Calculations on a (010) film of WGeSi (about 8 Å thick ({001} on the underlying tetragonal axes)) with LDA (VWN) yield a DOS near EF (about ±0.2 eV) of 0.596 states/eV per atom.

With GGA-PBEsol, we obtain for the Mg_Al defect (next to 2 N) in Al2 In2 N3 P1 (Pmm2, #25) (on 1 of 8 sublattice sites) a DOS near EF (about ±0.4 eV) of 0.099 states/eV per atom.

With WC, we obtain for the Al1 B1 N2 (11-20) surface (P3m1, #156) (4.3 Å thick layer) (remark: doubtful: it includes the strain energy of another functional's geometry) a surface energy per unit area of 1.6 J/m2.

With r²SCAN, we obtain for the Sb_Mg defect (site 2 of 2) in Mg2 S5 Zn3 (R3m, #160) (on 1 of 8 sublattice sites) a total spin moment per cell of 1 Bohr magnetons and a largest single-site spin moment (m_max) of 0.238 Bohr magnetons.

Calculations on the rutile MgF2 (100) surface (11.7 Å thick layer) with GGA-PBE yield an IP of 9.5 eV.

With GGA-PBEsol, we obtain for the CsCl-type CsBr (110) surface (Pm-3m, #221) (18.0 Å thick layer) a surface energy per unit area of 0.2 J/m2.

Calculations on the B2 N1 P1 (11-20) surface (P3m1, #156) (5.8 Å thick layer) with HSE yield a computed band gap of 1.6 eV.

Calculations on TaNi3 (Pmmn) with GGA-PBE yield a formation enthalpy of -0.4 eV/atom.

Calculations on the S_Cl defect (next to 4 Bi, 4 Cl, 4 F and 1 Na) in Bi1 Cl2 F2 Na1 (P4mm, #99) (on 1 of 8 sublattice sites) with PBEsol+D3(BJ) yield a total spin moment per cell of 1 Bohr magnetons and a largest single-site spin moment (m_max) of 0.658 Bohr magnetons.

Measurements on GeSe2 (P21/c) find a formation enthalpy of -102 kJ/mol (by combustion calorimetry in fluorine). Calculations on GeSe2 (Fdd2) with GGA-PBEsol yield a formation enthalpy of -0.2 eV/atom.

Calculations on Cd3 S4 Zn1 (P-43m, #215) with r²SCAN yield a lattice parameter a of 5.756 Å.

With r²SCAN, we obtain for Cs1 O2 Rb1 (Imm2, #44) a conduction-band effective mass of 0.62 m0.

With r²SCAN, we obtain for the (010) surface of In4AlSb5 (Cm) (4.6 Å film) an average nearest-neighbor distance of 2.730 Å, a film thickness measured between the outermost atomic centers of 3.108 Å and a minimum atomic pair distance r_min of 2.619 Å.

With GGA-PBEsol, we obtain for the (11-20) surface of MnFePtNi (R3m) (5.3 Å film) (remark: not the ground state) a DOS near EF (about ±0.2 eV) of 1.198 states/eV per atom, a spin polarisation near the Fermi level of -20.94 % and a largest single-site spin moment (m_max) of 3.822 Bohr magnetons.

Calculations on the neutral V_B defect in w-BN (P63mc, #186) (B-rich environment, 36 atoms per supercell) with PET-OMat-S (machine-learned potential) yield a defect formation enthalpy ΔHf of 8.0 eV.

With HSE06@PBE, we obtain for C1 Cs1 N1 O1 (Pnma, #62) a computed lowest direct band-gap energy E_dir of 5.885 eV.

With GGA-PBE, we obtain for the Ni1 Si1 V1 (110) surface (F-43m, #216) (7.7 Å thick layer) (remark: doubtful: it includes the strain energy of another functional's geometry) a surface energy per unit area of 2.1 J/m2.

Calculations on the Cd1 Na2 Se4 Sn1 (010) surface (C2/m, #12) (6.0 Å thick layer) with revPBE yield a computed lowest direct band-gap energy E_dir of 0.675 eV.

Calculations on the delafossite CuRhO2 (11-20) surface (7.7 Å thick layer) with r²SCAN yield a conduction band minimum below the vacuum level of 4.6 eV.

With optB88-vdW, we obtain for MgCd2STe2 (I-4m2) a computed largest gap near EF of 0.966 eV and a computed HOMO-LUMO gap of 0.966 eV.

With PBE+D3(BJ), we obtain for an ultrathin sheet of Hf1 S1 Se1 (P3m1, #156) (2-layer-thick film) an energy of cleavage of 0.4 J/m2.

With PET-OMat-S (machine-learned potential), we obtain for the Al4 In1 Sb5 (100) surface (Imm2, #44) (8.9 Å thick layer) a surface energy per unit area of 0.5 J/m2.

Calculations on a neutral S vacancy (site 2 of 2) in AlInGa2S6 (R3) (30-atom cell, from the pure elements) with PET-OMAD-S+D3(BJ) (machine-learned potential) yield a defect formation enthalpy ΔHf of 2.7 eV.

Calculations on In3 P2 Sb1 (C2221, #20) with GGA-PBE yield a crystallographic density Dx of 4.957 g/cc, an average nearest-neighbor distance of 2.636 Å, a lattice parameter a of 6.198 Å, a unit-cell edge length b of 18.45 Å, a c of 6.188 Å and a mean separation ⟨d⟩ between antimony and its 4 closest neighbors of 2.821 Å.